Calculated properties

With DFT (LDA), we obtain for In2PSb (P-4m2) a formation energy of -0.10 eV/atom. With DFT-PBE, we obtain for rutile VO2 (P42/mnm) (started as rutile) a net magnetic moment of 0.33 μB/atom. With DFT-PBE, we obtain for Fe5Si3 (P63/mcm) (+2% biaxial strain in the (0001) plane, other dimensions held) a net magnetic moment of 1.05 μB/atom. In the lab, unstrained Fe5Si3 (D8_8 (Mn5Si3 type), P63/mcm) shows a saturation moment per atom of 0.606 μB (0 K). Calculations on NiAl2 (P-3m1) (-0.8% uniaxial strain along [0001]) with rev-vdW-DF2 yield a volume of 13.7 Å³/atom. Calculations on HfTi2C3 (I4/mmm) with DFT-PBE yield a lowest optical phonon at the zone centre (negative if imaginary) of 174.8 cm⁻¹. Calculations on SnGeO4 (Cmmm) with DFT-PBE yield a formation energy of -1.58 eV/atom. With DFT-r2SCAN, we obtain for fluorite-type platinum dialuminide a formation energy of -0.98 eV/atom. As measured, it has a formation enthalpy of -252 kJ/mol (quoted from the de Boer and Pretorius compilations). Calculations on W2MoGeSi5 (Cm) with optB88-vdW yield a volume of 14.2 Å³/atom.